| Compound | Symmetry | Case | measured | Theory | Remark | Result |
|---|---|---|---|---|---|---|
| MgHg2S3 | Imm2 | point defect In_Hg, on 1 of 10 sublattice sites | - | SevenNet-l3i5 (machine-learned potential) | - | substitution energy -0.78 eV |
| Hf2CrIn | P4/mmm | - | - | PET-OMat-S (machine-learned potential) | - | VRH shear modulus G 35.57 GPa; E_Hill 96.03 GPa; C11 180.8 GPa; C12 77.12 GPa; C13 96.60 GPa; C33 102.3 GPa |
| C40 NbSi2 | P6222 | (0001) surface, 6.6 Å film | bulk NbSi2 (P6222): band gap 0 eV (a metal, no gap) | DFT (LDA) | - | theoretical VBM–CBM gap 0.00 eV |
| NiAu4Cu3 | Pmmm | neutral point defect V_Ni, calculated in a cell of 32 atoms | - | hybrid DFT (HSE06) | - | density of states N(E) averaged over approximately EF ± 0.4 eV 0.255 states/eV per atom |
| Sr3TiRuO7 | I4mm | - | - | PBEsol+DMFT | - | long-time d-shell moment in the paramagnet (maximum over sites) 1.018 μB; max. instantaneous d moment 1.787 μB |
| NbFeP | Pnma | (010) surface, 7.1 Å film | - | DFT (r2SCAN) | - | magnetic moment per atom 0.60 μB/atom |
| Mn2GeI6 | P-31m | isolated sheet, layer count 2 | - | HSEsol | not the ground state | largest atomic spin magnetic moment 4.534 μB |
| SrMgZn2(11-20) slab | R-3m | 9.2 Å thin film | - | DFT (LDA) | doubtful: it includes the strain energy of another functional's geometry | surface energy per unit area 0.79 J m⁻² |
| NbFeNi2(100) slab | I4/mmm | 7.2 Å thin film | - | HSEsol | - | theoretical VBM–CBM gap 0.00 eV |
| TiSnS3Se | Imm2 | - | - | AM05 | - | density of states N(E) averaged over approximately EF ± 0.4 eV 0.254 states/eV per atom |
| Ca5Ir3O12 | P-62m | point defect Fe_Ir, on 1 of 6 sublattice sites | - | hybrid DFT (HSE06) | doubtful: the cells may be in different spin or electronic states, so their differences needn't come from the stated change | substitution energy -4.48 eV |
| Zr3RuO | Cmcm | (110) surface, 6.3 Å film | - | DFT (PBEsol) | - | density of states N(E) averaged over approximately EF ± 0.2 eV 0.557 states/eV per atom |
| PNF2 | Cmc2_1 | - | volume 14.20 Å³/atom (diffraction) | rVV10 | - | volume 13.7 A^3/atom |
| TiMn2Ga5(100) slab | I4/mmm | 7.6 Å thin film | - | vdW-DF-C09 | - | magnetic moment per atom 0.68 μB/atom |
| Ru3Co3Ge2Si4 | Amm2 | neutral point defect Co_Ge, calculated in a cell of 36 atoms | - | N12 | - | density of states N(E) averaged over approximately EF ± 0.4 eV 0.612 states/eV per atom; spin polarisation of the electronic states near the Fermi level -4.66 %; net spin magnetisation per cell 5.73 μB; largest atomic spin magnetic moment 1.132 μB |
| Hf2O | - | (001)-oriented film, about 8 Å thick, with zirconium in place of the outermost hafnium | - | HSEsol | - | density of states N(E) averaged over approximately EF ± 0.2 eV 0.520 states/eV per atom |